[rVV10] C₁₄H₄S₁₂ (P2₁), -2.4% axial strain in the [100] direction (remark: doubtful: the cell isn't fully relaxed): V/N = 15.5 Å^3/atom [measured: unstrained C14H4S12 (P21): volume 16.21 Å³/atom (210 K, diffraction)]